| Formula | Space group | Case | Method | Calculated band gap [eV] | experiment |
|---|---|---|---|---|---|
| CuMnRbS2 | No. 119 | under biaxial strain of -4.5% in the (001) plane, other dimensions fixed | mBJ | 1.09 | - |
| LaYO3 | C2/m | - | AM05 | 3.94 | - |
| ReSe4W | - | isolated sheet, biaxially strained in plane by +1.2% | LDA | 0.00 | - |
| BrCs2I | No. 225 | under biaxial strain of +1.6% in the (001) plane, other dimensions fixed | PBE | 3.73 | - |
| Al3AsSb2 | No. 156 | ε_biax = -2% in the (10-10) plane | GW (G0W0 from PBE) | 1.03 | - |
| Hg5S3SeTe | Imm2 | - | r2SCAN | 0.00 | - |
| simple cubic Si | - | - | PW91+SOC | 0.00 | Si (diamond cubic, Fd-3m): band gap = 1.1 eV |
| AlInO3 | No. 194 | - | PW91 | 2.00 | - |
| O8SiZr3 | No. 10 | P = 10 GPa | PBE0@PBE | 5.52 | - |
| LiN3Si2 | No. 36 | - | HSEsol | 6.42 | band gap = 6.4 eV (powder) |
| MoTe4W | No. 8 | - | PBE | 0.82 | - |
| Pt5SSe6Te3 | No. 156 | under biaxial strain of +1% in the (0001) plane, other dimensions fixed | rev-vdW-DF2 | 0.00 | - |
| CoAl3 | Pm-3m | - | r2SCAN | 0.00 | - |
| Ge2SSe | No. 31 | under biaxial strain of +2.4% in the (010) plane, other dimensions fixed | HSE06@PBE | 1.72 | unstrained Ge2SSe (alloy, Pnma): band gap = 1.38 eV (polarised absorption and photoreflectance) |
| O4SiSn | No. 31 | ε_biax = +0.75% in the (100) plane | HSE06@PBE | 3.76 | - |
| As2S2Se | - | isolated sheet | HSE06 | 2.92 | - |